First-principles data

[DFT (PBEsol)] Li2BeF4 (R-3): volume per atom = 11 Å^3/atom; vs measured: volume = 10.82 Å³/atom (diffraction)
[r2SCAN+rVV10] chalcopyrite AgInSe2 (I-42d): cohesive energy (E_c) = 3.30 eV atom⁻¹; vs measured: cohesive energy = 3.122 eV per atom (heat of atomization)
[r2SCAN meta-GGA] rubidium gold iodide (RbAuI₃) (C2/m, no. 12): cohesive energy (E_c) = 2.36 eV atom⁻¹
[TASK] Fe-Ga compound FeGa₃ (P4₂/mnm, no. 136), r²SCAN-relaxed geometry: calculated minimum vertical gap between the valence and conduction bands = 0.99 eV
[RPBE] magnesium gallium sulfide (MgGa₂S₄) (C2/c, no. 15) (remark: of the electrons alone, at long wavelengths): optical index n = 2.31, linear birefringence = 0.130
[r2SCAN meta-GGA] monoclinic CdSiO₃: a-axis length = 6.977 Å, lattice parameter b = 7.279 Å, c-axis length = 15.084 Å, angle β between lattice vectors a and c = 94.83 deg; vs measured: a = 6.946, b = 7.256, c = 15.07 Å (on the paper's own axes)
[HSEsol] dysprosium nickel antimonide (DyNiSb) (F4̄3m, no. 216): a-axis length = 6.239 Å; vs measured: a = 6.298 Å (MgAgAs type (half-Heusler))
[r2SCAN meta-GGA] Au-Hf-Al compound Au₂HfAl (Fm3̄m, no. 225): formation energy from the elements = -0.5 eV atom⁻¹
[r2SCANh] Sr₂CuO₂Br₂ (I4/mmm, no. 139): formation energy from the elements = -2.2 eV atom⁻¹
[G0W0 from r2SCAN] indium telluride (In₄Te₃) (Pnnm, no. 58), using the r2SCAN-rVV10 relaxed structure: calculated minimum vertical gap between the valence and conduction bands = 0.57 eV; vs measured: band gap = 0.46 eV
[revPBE] hcp Zn: longitudinal wave velocity v_l = 3.87 km/s, S-wave velocity V_S = 2.18 km/s, Debye characteristic temperature = 281 K; vs measured: longitudinal speed of sound = 4187 m/s, or 4.187 km/s (293 K), transverse speed of sound = 2421 m/s, or 2.421 km/s (293 K), Debye temperature = 327 K (hcp, approximate)
[r2SCAN+D4] mullite-type Bi₂Fe₄O₉: volume per atom = 13 Å^3/atom; vs measured: volume = 13.34 Å³/atom (diffraction)
[PET-OMat, Reuss's bound at 300 K, on a structure that the potential relaxed and DFT didn't] calcium copper oxide (Ca₂CuO₃) (Immm, no. 71): K_0 = 100 GPa
[DFT (PBE)] yttrium manganese oxide (YMnO₃) (P6₃cm, no. 185): volume per atom = 13 Å^3/atom; vs measured: volume = 12.37 Å³/atom (180 K, diffraction)
[DFT (PBE)] UAl3 (Pm-3m) (remark: in its own antiferromagnetic order): magnetization M = 0.0 Bohr magnetons per atom
[rVV10] Nb2AlC MAX phase (P63/mmc): K_0 = 174 GPa; vs measured: bulk modulus = 208 GPa (anvil cell compression)
[HSE06+D3] hexagonal LuMnO₃ (P6₃cm, no. 185): a-axis length = 5.991 Å, c-axis length = 11.309 Å; vs measured: a = 6.046, c = 11.394 Å (hexagonal YMnO3 type)
[HISS] double perovskite Cs₂NaFeCl₆ (Fm3̄m, no. 225), structure optimized with r2SCAN+rVV10+U: calculated band-gap energy = 3.9 eV; vs measured: band gap = 2.48 eV (cubic ordered double perovskite, single crystal, 90 K, optical absorption)
[revPBE+D3] zabuyelite (Li₂CO₃): calculated band-gap energy = 5.2 eV; vs measured: optical gap = 7.5 eV (roughly, between 7.1 and 7.6 eV by the onset's assumed shape, at 295 K, by reflection electron energy loss spectroscopy)
[SCAN] tantalum germanide (Ta₅Ge₃) (I4/mcm, no. 140): volume per atom = 16 Å^3/atom
[SCAN] HfB₂O₅ (P2₁/c, no. 14): formation energy from the elements = -3.0 eV atom⁻¹
[PBE+D3] rhombohedral CrBr₃ (remark: D3 may have made this false): a-axis length = 6.305 Å, c-axis length = 18.200 Å; vs measured: a = 6.26, c = 18.2 Å (hexagonal cell)
[RPBE] K₂SO₄ (Pnma, no. 62): shear modulus (isotropic average) = 9.46 GPa, orientation-averaged Young's modulus = 24.0 GPa, aggregate Poisson's ratio = 0.270, elastic stiffness constant C11 = 32.1 GPa, elastic stiffness constant C12 = 12.7 GPa, elastic stiffness constant C13 = 8.7 GPa; vs measured: shear modulus = 17.4 GPa, Young's modulus = 44.1 GPa, Poisson's ratio = 0.27
[optB86b-vdW] Pb₅Ge₃O₁₁ (P3, no. 143): formation energy from the elements = -1.5 eV atom⁻¹
[PBE0] dysprosium oxide (Dy₂O₃) (Ia3̄, no. 206): formation energy from the elements = -3.7 eV atom⁻¹; vs measured: formation enthalpy = -445.5 kcal/mol, or -3.864 eV/atom (solution calorimetry)
[optB86b-vdW] Sr(NO₃)₂ (Pa3̄, no. 205): shear modulus (isotropic average) = 14.0 GPa, orientation-averaged Young's modulus = 37.2 GPa, aggregate Poisson's ratio = 0.331, elastic stiffness constant C11 = 47.7 GPa, elastic stiffness constant C12 = 31.2 GPa, elastic stiffness constant C13 = 31.2 GPa; vs measured: shear modulus = 11.5 GPa (293 K, Hill average of single-crystal elastic constants), Young's modulus = 30.9 GPa (293 K, Hill average of single-crystal elastic constants), Poisson's ratio = 0.302 (298 K, Hill average of single-crystal elastic constants), C11 = 42.55 GPa (cubic, single crystal, 293 K), C12 = 29.21 GPa (293 K, ultrasonic)
[r2SCAN0] cesium lutetium selenide (CsLu₇Se₁₁) (Cmce, no. 64): formation energy from the elements = -2.2 eV atom⁻¹
[HSEsol] potassium copper gallium selenide (K₂CuGa₃Se₆) (C2/c, no. 15): calculated minimum vertical gap between the valence and conduction bands = 2.36 eV
[vdW-DF2] hexagonal Ti₅Si₃: volume per atom = 16 Å^3/atom; vs measured: volume = 15.57 Å³/atom (diffraction)
[B3LYP] chalcopyrite CuInSe₂ (I4̄2d, no. 122): calculated band-gap energy = 0.9 eV; vs measured: band gap = 1.02 eV (chalcopyrite, approximate)
[r2SCANh] calcite CaCO₃ (R3̄c, no. 167): volume per atom = 12 Å^3/atom; vs measured: volume = 12.25 Å³/atom (diffraction)
[HSE06 hybrid DFT] NaBrO3 (P213): shear modulus (isotropic average) = 16.8 GPa, orientation-averaged Young's modulus = 41.9 GPa, aggregate Poisson's ratio = 0.243, elastic stiffness constant C11 = 51.2 GPa, elastic stiffness constant C12 = 15.1 GPa, elastic stiffness constant C13 = 15.1 GPa; vs measured: shear modulus = 16.68 GPa (cubic, single crystal, 298 K, Hill average of single-crystal constants, adiabatic, ultrasonic pulse), Poisson's ratio = 0.263 (cubic, single crystal, 300 K, Hill average of single-crystal constants, adiabatic, ultrasonic pulse), C11 = 54.5 GPa (cubic, single crystal, 298 K), C12 = 19.1 GPa (cubic, single crystal, 298 K)